{"formula": "Cu₂CdI₄", "sg": "P-42m", "xc": "TASK", "remark": "doubtful", "CBM effective mass [m0]": 0.33}
{"formula": "TaNiCuSi₂", "sg": "I-4m2", "xc": "DFT (PBEsol)", "enthalpy of formation [eV/atom]": -0.39}
{"formula": "SrLaFe", "sg": "Cmcm", "xc": "DFT (r2SCAN)", "total magnetic moment per atom [Bohr magnetons per atom]": 0.62}
{"formula": "SrNaN", "sg": "I4mm", "xc": "DFT (r2SCAN)", "CBM effective mass [m0]": 0.18}
{"formula": "Ta₂Nb₄AsP₅", "sg": "Cm", "xc": "SevenNet-0 (machine-learned potential)", "mean atomic volume [A^3/atom]": 16.4}
{"formula": "strontium cyanamide", "sg": "C2/m", "measured": "SrCN2 (R-3m): volume = 17.12 Å³/atom (293 K, diffraction)", "xc": "PET-OMAD-S (machine-learned potential)", "mean atomic volume [A^3/atom]": 16.8}
{"formula": "Ge₃SSeTe₄", "sg": "P3m1", "case": "with the lattice vectors of Hf₃SSeTe₄", "xc": "DFT-LDA", "electronic density of states near the Fermi level (within about 0.2 eV) [states/eV per atom]": 0.763}
{"formula": "tetragonal silver indium sulfide", "measured": "bulk modulus = 54.1 GPa (chalcopyrite)", "xc": "DFT (PBEsol)", "bulk elastic modulus [GPa]": 63}
{"formula": "ZrRuSi", "sg": "Pnma", "measured": "ZrRuSi (P-62m): volume = 15.78 Å³/atom (diffraction)", "xc": "DFT (PBEsol)", "mean atomic volume [A^3/atom]": 15.8}
{"formula": "ordered Hg₀.₅Mg₀.₅S", "sg": "P3m1", "xc": "PET-OMAD-S (machine-learned potential)", "mean atomic volume [A^3/atom]": 23.9}
{"formula": "Mo₇Ag", "sg": "P4/mmm", "xc": "EAM (force field)", "C44 [GPa]": 106.5, "Poisson's ratio (Hill)": 0.287, "polycrystalline P-wave velocity [km/s]": 5.998, "vt (polycrystal) [km/s]": 3.276, "Debye temperature ΘD from the average sound velocity [K]": 432.5}
{"formula": "YIn₄As₅", "sg": "I-4m2", "xc": "DFT (PBEsol)", "electronic density of states near the Fermi level (within about 0.2 eV) [states/eV per atom]": 0.044, "C11 [GPa]": 88.09, "C12 [GPa]": 28.64, "C13 [GPa]": 44.90, "C33 [GPa]": 76.37, "C44 [GPa]": -4.95}
{"formula": "ordered Ga₀.₂₅Al₀.₇₅N", "sg": "P-4m2", "measured": "Ga0.25Al0.75N (alloy, wurtzite, P63mc): band gap = 5.25 eV (film, 300 K, deep-UV photoluminescence)", "xc": "evGW0@PBEsol", "calculated minimum direct energy gap [eV]": 4.732}
{"formula": "Cd5HgS5Se", "sg": "P3m1", "xc": "DFT (r2SCAN)", "mean atomic volume [A^3/atom]": 26.1}
{"formula": "V3Pb", "sg": "Cmcm", "xc": "DFT (r2SCAN)", "min. optical phonon freq. at Γ (imag. as negative) [cm^-1]": -142.5}
{"formula": "MgHg6Se5Te2", "sg": "R3m", "case": "-1.6% biaxial strain in the (0001) plane", "xc": "DFT (PBEsol)", "mean atomic volume [A^3/atom]": 29.6}
{"formula": "Hf₂GaP", "sg": "Cmcm", "xc": "PET-OMat-S (machine-learned potential)", "enthalpy of formation [eV/atom]": -0.89}
{"formula": "ZrSn₃S₃Se₅", "sg": "P3m1", "case": "with the lattice vectors of TiSn₃S₃Se₅", "xc": "HSE03", "calculated minimum direct energy gap [eV]": 1.357}
{"formula": "SrPdNiZn", "sg": "R3m", "xc": "BEEF-vdW", "electronic density of states near the Fermi level (within about 0.2 eV) [states/eV per atom]": 0.671, "mean Fermi speed [10⁵ m/s]": 4.160}
{"formula": "PtHgF₆", "sg": "R-3", "xc": "DFT (PBEsol)", "mean atomic volume [A^3/atom]": 14.2}
{"formula": "ordered LaTlS₀.₅Se₁.₅", "sg": "P3m1", "xc": "DFT (r2SCAN)", "harmonic average of the effective mass of holes over crystal directions [m0]": 0.404}
{"formula": "Sr₂AgO₂Cl", "sg": "R-3m", "xc": "hybrid DFT (HSE06)", "calculated band gap [eV]": 4.23}
{"formula": "Ti3RuRh2", "sg": "P4/mmm", "xc": "PET-OMat-S (machine-learned potential)", "mean atomic volume [A^3/atom]": 14.8}
{"formula": "TiSnS₂Te₂", "sg": "P3m1", "xc": "rVV10", "min. optical phonon freq. at Γ (imag. as negative) [cm^-1]": 23.39}
{"formula": "RhMn", "sg": "Pm-3m", "measured": "RhMn (tetragonal CuAu (L1_0) type, P4/mmm): ordered moment = 2.3 μB (for Mn, 77 K, neutron diffraction)", "xc": "HSE12s", "electronic density of states near the Fermi level (within about 0.2 eV) [states/eV per atom]": 0.310, "spin polarization near the Fermi level [%]": -45.68, "highest spin magnetic moment among all atomic sites [Bohr magnetons]": 4.439}
{"formula": "AgZn₂GaS₄", "sg": "I-42m", "xc": "vdW-DF3-opt2", "harmonic average of the effective mass of holes over crystal directions [m0]": 0.426}
{"formula": "ordered Ba₀.₅Ca₀.₅PdAl₂", "sg": "Amm2", "xc": "DFT (r2SCAN)", "λe-ph": 0.348, "300 K electron mean free path [nm]": 8.853}
{"formula": "SrMgSeTe", "sg": "R3m", "xc": "DFT (r2SCAN)", "mean atomic volume [A^3/atom]": 28.5}
{"formula": "bismuth sulfoiodide", "sg": "C2/m", "measured": "BiSI (Pnma): volume = 29.62 Å³/atom (diffraction)", "xc": "rev-vdW-DF2", "mean atomic volume [A^3/atom]": 32.1}
{"formula": "Cu2CaGeTe4", "sg": "I-42m", "xc": "PET-OMAD-S (machine-learned potential)", "min. optical phonon freq. at Γ (imag. as negative) [cm^-1]": 17.53}
{"formula": "ordered Hg₀.₈Cd₀.₂S", "sg": "I-4m2", "xc": "DFT (PBEsol)", "min. optical phonon freq. at Γ (imag. as negative) [cm^-1]": 22.74}
{"formula": "K3AgCl4", "sg": "Cmmm", "case": "on the lattice of K3NaCl4", "xc": "hybrid DFT (HSE06)", "calculated minimum direct energy gap [eV]": 4.635}